Calculated properties

| crystal | symmetry | method | theoretical E$_g$ [eV] | experimental value |
|---|---|---|---|---|
| ZrP2 | Pnma | r2SCAN meta-GGA | 0.00 | - |
| TlLaOSe | P$\bar{3}$m1, #164 | r2SCAN meta-GGA | 2.09 | - |
| Ca$_3$La$_2$W$_2$O$_{12}$ | R$\bar{3}$, #148 | DFT (PBE) | 3.19 | - |
| TiReB4 | P63mc | DFT (PBE) | 0.00 | - |
| Rb$_2$HfBr$_6$ | P6$_3$mc, #186 | HSE06 hybrid DFT | 4.28 | - |
| Na$_4$Zn$_2$SnGe | Pmmn, #59 | HSE06 hybrid DFT | 0.00 | - |
| Y$_2$RhPt$_5$ | P4/mmm, #123 | DFT (PBE) | 0.00 | - |
| CuInSnSe4 | I-4 | DD-r2SCANH with spin-orbit coupling | 1.34 | CuInSnSe4 (tetragonal): band gap 0.71 eV |
| Cd$_2$HfTiO$_6$ | R3, #146 | an optimally tuned hybrid with spin-orbit coupling | 4.41 | - |
| strontium fluoroiodide | R$\bar{3}$m, #166 | HSEsol | 4.09 | - |
| Y$_2$MgS$_2$F$_4$ | I4mm, #107 | r2SCAN meta-GGA | 3.57 | - |
| K$_2$NiIrO$_6$ | C2/m, #12 | r2SCAN+U | 0.98 | - |
| NaAuO2 | C2/m | HSE06 hybrid DFT | 2.99 | - |
| CsMg$_4$Bi$_3$ | P4/mmm, #123 | HSE06 hybrid DFT | 1.09 | - |
| Ca$_3$Ni$_4$Ga$_4$ | I$\bar{4}$3m, #217 | r2SCAN meta-GGA | 0.00 | - |
| copper(II) hexafluorozirconate | P$\bar{1}$, #2 | r2SCAN meta-GGA | 0.93 | - |
| Rb$_2$MnCl$_6$ | Fm$\bar{3}$m, #225 | r2SCAN+rVV10 | 1.41 | - |
| Cu$_2$Ti$_2$O$_5$ | C2/m, #12 | DD-r2SCANH with spin-orbit coupling | 2.43 | - |
| InGaS$_3$ | R3m, #160 | r2SCAN meta-GGA | 1.44 | InGaS3 (P61): band gap 2.73 eV (imaging spectroscopic ellipsometry) |
| RaCaSn | Pnma | HSE06 hybrid DFT | 0.64 | - |
| Li$_2$BeOF$_2$ | R3m, #160 | PBE0 | 10.15 | - |
| NbBS | P$\bar{3}$m1, #164 | r2SCAN meta-GGA | 0.00 | - |
| Cr$_3$Zr$_4$S$_8$ | P$\bar{3}$m1, #164 | r2SCAN meta-GGA | 0.00 | - |
| RbScS$_2$ | R$\bar{3}$m, #166 | DD-r2SCANH with spin-orbit coupling | 3.30 | - |